compound & space group & system & method & remark & result & expt. \\
\hline
GeScSbS4 & I-4m2 & - & PBE & - & formation energy from the elements -0.8 eV/atom & - \\
wurtzite boron arsenide & - & - & GFN1-xTB (tight binding) & - & bulk elastic modulus 156 GPa & BAs (cubic, F-43m): bulk modulus 142 GPa (single crystal) \\
hexagonal beryllium & P6_3/mmc, hexagonal & - & rVV10 & - & volume 8 Å^3/atom & volume 8.11 Å³/atom (diffraction) \\
Ti2PtCu & P4/mmm & - & PBE & - & volume 15 Å^3/atom & - \\
monoclinic ordered Hf0.5Zr0.5SnS4 & Pm, monoclinic & (001)-plane biaxial strain: -1% & HSE06+D3(BJ)-ATM & - & computed smallest valence-to-conduction band gap at the same k-point 1.963 eV & - \\
tungsten ditelluride & - & nanosheet, isotropic in-plane strain of +2% & PBEsol & - & computed smallest valence-to-conduction band gap at the same k-point 0.986 eV & - \\
orthorhombic Cu2Al2HfSnO8 & Imm2, orthorhombic & - & MS2 & - & DOS within ~0.4 eV of EF 0.235 states/eV per atom; spin polarization ratio near the Fermi energy -61.82 %; largest atomic spin magnetic moment 0.250 μ_B & - \\
trigonal ordered Ge0.875Si0.125 & P3m1, trigonal & - & PBE & - & bulk elastic modulus 61 GPa & - \\
cubic BaTaO3 & Pm-3m, cubic & - & r2SCAN & - & DOS within ~0.2 eV of EF 0.233 states/eV per atom; G_VRH 97.12 GPa; Young's modulus E in the Hill approximation 250.1 GPa; C11 368.4 GPa; C12 109.9 GPa; C44 80.10 GPa & - \\
Fe3Co2Ni7 & P-4m2 & -1.2% biaxial strain in the (001) plane & PBEsol & - & net magnetization 1.3 μB per atom & - \\
trigonal GaB2N2P & P3m1, trigonal & in the unit cell of AlB2N2P & LDA & - & hole effective mass mh* harmonically averaged over directions 0.378 m₀ & - \\
Mo2O3S3 & Cmm2 & - & LDA & doubtful: it includes the strain energy of another functional's geometry & formation energy from the elements -1.2 eV/atom & - \\
orthorhombic ordered SnS0.125Te0.875 & Pmmm, orthorhombic & in the unit cell of Pb8STe7 & PBEsol & - & computed Eg 0.0 eV & - \\
trigonal ordered MoS0.5Te1.5 & P-3m1, trigonal & - & PBEsol & doubtful: it includes the strain energy of another functional's geometry & formation energy from the elements -0.3 eV/atom & - \\
kesterite-type Cu2ZnGeTe4 & - & (001)-plane biaxial strain: +0.8% & r2SCAN & - & strain component in the direction normal to (001) -0.876 % & - \\
monoclinic HfO2 & P21/c & - & PET-MAD-S 1.6 (machine-learned potential) & - & volume 12 Å^3/atom & volume 11.53 Å³/atom (diffraction) \\